Computed values

Q: What does DFT-HSE06 give for TiHf2Nb3C3 [R3] (on the lattice of TiTa2Nb3C3)?
A: The computed band-gap energy is 0.00 eV.

Task: estimate the DFT-HSE06 result for W3TaSi2C6 [P3m1].
Answer: computed band-gap energy 0.00 eV

In experiments on Ga0.25Al0.75N (alloy, wurtzite, P63mc), the band gap is 5.25 eV (film, 300 K, deep-UV photoluminescence).
Q: What does BLYP+D3(BJ) give for ordered Ga0.25Al0.75N [R-3m] (+1.5% uniaxial strain along [1-100])?
A: The computed band-gap energy is 2.97 eV.

Task: estimate the DFT-HSE06 result for ZnHfO3 [R3c] (on the lattice of ZnGeO3).
Answer: computed band-gap energy 6.11 eV

Task: estimate the DFT-HSE06 result for Ga2AlP2As [P3m1] (+3.6% biaxial strain in the (0001) plane).
Answer: computed band-gap energy 1.61 eV

Q: What does WC give for NbVSi [P4/nmm]?
A: The computed band-gap energy is 0.00 eV.

Q: What does N12 give for ordered ScCuSTe0.5Se0.5 [Cm]?
A: The computed band-gap energy is 0.21 eV.

Task: estimate the HISS result for VNb2W3 [P4/mmm].
Answer: computed band-gap energy 0.00 eV

Q: What does HSE03 give for ZrTiNi [P4/nmm]?
A: The computed band-gap energy is 0.00 eV.

Task: estimate the TASK result for Cd4PbS5 [R3m].
Answer: computed band-gap energy 2.71 eV

Task: estimate the DFT-HSE06 result for Al5PBi2Sb2 [Imm2].
Answer: computed band-gap energy 1.09 eV

Task: estimate the DFT-HSE06 result for Ti2Si [P4/nmm].
Answer: computed band-gap energy 0.00 eV

Q: What does vdW-DF-cx give for Au2HPS4 [P1] (+3% biaxial strain in the (001) plane)?
A: The computed band-gap energy is 2.16 eV.

Q: What does DD-RSH-CAM give for RbHS (rubidium bisulfide) [P2_1/m] (on the lattice of KHS)?
A: The computed band-gap energy is 6.09 eV.

Q: What does DFT-HSE06 give for CaMg3Se4 [Cm] (-3.6% uniaxial strain along [010], other dimensions held)?
A: The computed band-gap energy is 3.58 eV.

Q: What does AM05 give for HgMoO4 (mercuric molybdate) [C2/c]?
A: The computed band-gap energy is 2.22 eV.